{"compound": "tetragonal Ti₃Co₂Cu", "space_group": "P4/mmm", "method": "r2SCAN", "volume [A^3/atom]": 13.7}
{"compound": "monoclinic YAgPb₂S₄", "space_group": "P2/m", "method": "LDA", "volume [A^3/atom]": 22.4}
{"compound": "rhombohedral ordered K₀.₂Na₀.₈I", "space_group": "R3̄m", "method": "PET-MAD-S 1.6 (machine-learned potential)", "volume [A^3/atom]": 35.1}
{"compound": "cubic Ba₂MnTeO₆", "space_group": "Fm3̄m", "system": "under biaxial strain of +1.5% in the (001) plane", "method": "PBEsol", "remark": "not the ground state", "volume [A^3/atom]": 13.8, "expt.": "unstrained Ba2MnTeO6 (Fm-3m): volume 13.91 Å³/atom (diffraction)"}
{"compound": "rhombohedral LuInSe₂", "space_group": "R3̄m", "method": "PET-OMat-S (machine-learned potential)", "volume [A^3/atom]": 27.9}
{"compound": "monoclinic PbSn₂ZnSe₄", "space_group": "Cm", "method": "LDA", "volume [A^3/atom]": 25.9}
{"compound": "3R-MoSSe", "system": "under biaxial strain of -0.75% in the (0001) plane", "method": "GFN1-xTB (tight binding)", "remark": "doubtful: it relaxed to a cell whose proportions differ from the given one's by over 8%", "volume [A^3/atom]": 18.6}
{"compound": "hexagonal SrZn₂Ag₃", "space_group": "P6/mmm", "method": "r2SCAN", "volume [A^3/atom]": 20.3}
{"compound": "rhombohedral AlB₄N₅", "space_group": "R3m", "system": "at 10 GPa", "method": "PET-OMAD-S (machine-learned potential)", "volume [A^3/atom]": 6.5}
{"compound": "cubic TaCr₂Mn", "space_group": "F4̄3m", "method": "PET-OMat-S (machine-learned potential)", "volume [A^3/atom]": 13.0}
{"compound": "cubic Ba₄Zr₃PbO₁₂", "space_group": "Im3̄m", "system": "-1.6% uniaxial strain parallel to [111]", "method": "SevenNet-l3i5 (machine-learned potential)", "volume [A^3/atom]": 15.5}
{"compound": "tetragonal BSi₂P", "space_group": "I4̄2d", "method": "r2SCAN", "volume [A^3/atom]": 15.2}
{"compound": "rhombohedral ordered NbGa₀.₅Al₁.₅", "space_group": "R3̄m", "method": "HISS", "volume [A^3/atom]": 15.4}
{"compound": "Sn2SiS2Se4", "space_group": "P3m1", "method": "rVV10", "volume [A^3/atom]": 24.3}
{"compound": "tetragonal Ag₂InBS₄", "space_group": "I4̄", "system": "under biaxial strain of +2% in the (001) plane", "method": "r²SCAN+D3(BJ)", "volume [A^3/atom]": 20.1}
{"compound": "CB4Cl6O", "space_group": "R3m", "method": "vdW-DF2", "volume [A^3/atom]": 21.8, "expt.": "volume 22.69 Å³/atom (292 K, diffraction)"}